DFT results

compound, space group, theory, result, lab value
cubic perovskite KSnI3, Pm-3m, GW (G0W0 from PBE), calculated min. direct gap 0.839 eV, -
Fe11ZnO16, P-4m2, r2SCAN, magnetization M 1.86 Bohr magnetons per atom, "Zn0.25Fe2.75O4 (alloy, Fd-3m): saturation moment per atom = 0.6462 μB (nanostructure, 5 K, magnetometry)"